Computed values

When Pt2CuB (space group Cmcm, orthorhombic) is calculated with r2SCAN, the magnetic moment per atom is 0.00 μ_B/atom.

We ran r2SCAN+rVV10 on ErAgSe2 (space group P212121, orthorhombic) (remark: 4f levels left out) and found that its calculated bandgap energy is 1.50 eV.

When Y4N2Se2S (space group C2/m, monoclinic) is calculated with G0W0 with spin-orbit coupling, the calculated bandgap energy is 2.71 eV.

When Sr5Ag2O8 (space group I4/mmm, tetragonal) is calculated with r2SCAN, the calculated bandgap energy is 1.17 eV.

We ran PBEsol on the (010) surface of Sc3As2S (space group Immm) and found that its WF is 3.52 eV.

When M'-LuTaO4 is calculated with r2SCAN, the bulk elastic modulus is 135 GPa.

We ran r2SCAN+rVV10 on a neutral oxygen-site vacancy in InNbO3 (space group R-3, rhombohedral) (oxygen-rich environment) and found that its formation energy E_f is 5.54 eV.

We ran r2SCAN+rVV10 on shandite-type Ni3In2Se2 and found that its average volume per atom is 16.8 Å3/atom.

We ran r2SCAN on the (111) surface of Cu3Ge (space group Pm-3m) and found that its WF is 4.80 eV. When Cu3Ge (ε1, orthorhombic, Pmmn) is measured, the work function is 4.47 eV (film, epitaxial on c-plane sapphire, average, calibrated against HOPG, KPFM).

We ran r2SCANh on 3R-AgFeO2 and found that its calculated bandgap energy is 2.04 eV. In the lab, it shows an optical gap of 1.82 eV (3-layer polytype, powder, diffuse reflectance).

When HfZr2N (space group Cmc21, orthorhombic) is calculated with r2SCAN+rVV10, the bulk elastic modulus is 142 GPa.

We ran r2SCAN on the (01-12) surface of Sc3AsTe2 (space group R-3m) and found that its r²SCAN adsorption energy E_ads of molecularly adsorbed H2O is -0.93 eV.